DFT-r2SCAN gives BeZnGe$_2$As$_4$ (#82) (sheared by +2.25% between the [100] and [001] axes) a theoretical band gap of 0.81 eV.

DFT-HSE06 predicts that chalcopyrite copper gallium telluride (+3% [110] uniaxial strain) has a theoretical band gap of 1.25 eV. In experiments on CuGaTe2 (I-42d), the band gap is 1.24 eV (300 K, p-type).

rev-vdW-DF2 gives Ga$_2$Al$_2$BP$_5$ (#160) a theoretical band gap of 0.87 eV.

DFT-HSE06 gives SrCaNiGa (#160) a theoretical band gap of 0.00 eV.

DFT-PBEsol predicts that V$_4$FeW$_3$ (#229) has a theoretical band gap of 0.00 eV.

DFT-PBEsol gives Hf2CoN (Cmcm) (-2.4% uniaxial strain along [010], other dimensions held) a theoretical band gap of 0.00 eV.

r2SCAN+D3(BJ) predicts that baddeleyite-type NbNO (+1.5% biaxial strain parallel to (010)) has a theoretical band gap of 2.13 eV. Experimentally, NbNO (P21/c) has a band gap of 2.1 eV (film).

DFT-HSE06 predicts that ordered Hf$_{0.5}$Ti$_{0.5}$Se$_2$ (#31) has a theoretical band gap of 0.72 eV.

optB88-vdW predicts that Ga$_2$AlP$_2$As (#8) (-0.8% [100] uniaxial strain) has a theoretical band gap of 1.38 eV.

DFT-r2SCAN predicts that ScAl3N4 (P3m1) (-0.5% biaxial strain in the (0001) plane) has a theoretical band gap of 3.35 eV.

vdW-DF3-opt1 gives MgAg$_2$Cu (#139) (-1.2% biaxial strain parallel to (110)) a theoretical band gap of 0.00 eV.

TM gives ordered Hf$_{0.5}$Ti$_{1.5}$P (#107) a theoretical band gap of 0.00 eV.